Simulation summary

When BaLaFeBiO6 (Cm) is calculated with r²SCAN, the atomic volume is 14.3 Å^3/atom.

When Mn2CoFe3 (#65) is calculated with PBEsol, the atomic volume is 10.0 Å^3/atom.

We ran PET-OMat-S (machine-learned potential) on ordered Mg0.25Hg0.5Zn0.25Te (#25) and found that its atomic volume is 34.3 Å^3/atom.

When MnZrO3 (#161) (-0.75% (0001) biaxial strain) is calculated with r²SCAN, the atomic volume is 12.1 Å^3/atom.

We ran SevenNet-0 (machine-learned potential) on GeSi10C5 (#156) (under an applied pressure of 4 GPa) and found that its atomic volume is 12.7 Å^3/atom.

When YLuBi2 (#123) is calculated with PBEsol, the atomic volume is 29.6 Å^3/atom.

When C10H12N4O5S (P1) is calculated with r2SCAN+D3(BJ), the atomic volume is 9.2 Å^3/atom. As measured, it has a volume of 9.57 Å³/atom (293 K, diffraction).

When Cs2LiOsC6N6 (Fm-3m) is calculated with PBEsol, the atomic volume is 19.1 Å^3/atom.

When Bi2Sn3Sb6 (R3m) is calculated with r²SCAN, the atomic volume is 31.0 Å^3/atom.

We ran SevenNet-l3i5 (machine-learned potential) on GeSnSTe (R3m) and found that its atomic volume is 27.3 Å^3/atom.

We ran PBEsol on Ba3ZrTi2O9 (Pmm2) (at 6 GPa) and found that its atomic volume is 12.9 Å^3/atom.

We ran PET-OMat-S (machine-learned potential) on MnRhCoGe (#216) (-2% axial strain in the [111] direction) and found that its atomic volume is 12.9 Å^3/atom.

When Fe2PtNi5 (Cmmm) (+0.5% biaxial strain in the (001) plane) is calculated with EAM (force field), the atomic volume is 11.3 Å^3/atom.

When C6H10F6N2Si (#13) (under an applied pressure of 8 GPa) is calculated with LDA, the atomic volume is 7.2 Å^3/atom. Measurements on C6H10F6N2Si (P2/c) at ambient pressure find a volume of 9.40 Å³/atom (100 K, diffraction).

We ran PBEsol on CaUSi4 (#8) (remark: not the ground state) and found that its atomic volume is 18.4 Å^3/atom.

We ran PBEsol on Ni5CuIn4 (#123) and found that its atomic volume is 14.1 Å^3/atom.